Calculations on TmAgGe (P-62m) (-1.5% equibiaxial strain in (0001)) with LDA yield a calculated band gap of 0.00 eV. Calculations on W2Mo2Se7Te (Pm) (+1% equibiaxial strain in (001)) with PBE0@PBE yield a calculated band gap of 1.79 eV. Calculations on a free-standing 2D crystal of MnFeP2S6 with HSE06 yield a calculated band gap of 0.00 eV. Calculations on Au6GaAlF12 (R-3m) with HSE06@PBE yield a calculated band gap of 1.06 eV. With PW91, we obtain for Ge2Bi2Te5 (Cm) (+1% equibiaxial strain in (100)) a calculated band gap of 0.28 eV. With HSE06, we obtain for AlB2As3 (P-3m1) (under 1.5 GPa) a calculated band gap of 0.00 eV. Calculations on Na3VO4 (I-42m) (+2.4% equibiaxial strain in (001), other strain components zero) with r2SCAN0 yield a calculated band gap of 6.52 eV. With PBE+D3(BJ), we obtain for InGaAsSb (R3m) (+2% equibiaxial strain in (0001)) a calculated band gap of 0.00 eV. In the lab, unstrained ZrS2 (phase not stated) shows a band gap of 1.7 eV (bulk). Calculations on ZrS2 (P2_1/c) (uniaxial strain ε = +1.5% along [001]) with PBE yield a calculated band gap of 0.56 eV. Experiment gives H2 (solid, P63/mmc) an optical gap of 10.9 eV (electronic excitation threshold at zero pressure). Calculations on H (I4/mmm) (uniaxial strain ε = +1.2% along [001]) with GW (G₀W₀@LDA) yield a calculated band gap of 14.28 eV. In the lab, TiO2 (I41/amd) shows a band gap of 3.2 eV (anatase). Calculations on anatase TiO2 (I4_1/amd) with HSE06 yield a calculated band gap of 3.57 eV. With PBE+D3(BJ), we obtain for SnHgSeTe (Pmm2) (uniaxial strain ε = +3% along [010]) a calculated band gap of 0.00 eV. Calculations on Ga2AlSbAs2 (P3m1) (uniaxial strain ε = -3% along [11-20]) with HSEsol (remark: doubtful: the step to a band edge, which was taken from another method's bands, may not hold here) yield a calculated band gap of 0.00 eV. With PBE+D3(BJ), we obtain for HfTiS2Se2 (P3m1) (using the HfZrS2Se2 cell parameters) a calculated band gap of 0.28 eV. With optB88-vdW, we obtain for TaSbBr (P3m1) a calculated band gap of 0.00 eV. In experiments on BiI (C2/m), the band gap is 0.17 eV (roughly, a direct gap, at 80 K, by angle-resolved photoemission, on a single crystal). Calculations on BiI (Fm-3m) with r2SCAN+rVV10 yield a calculated band gap of 0.00 eV.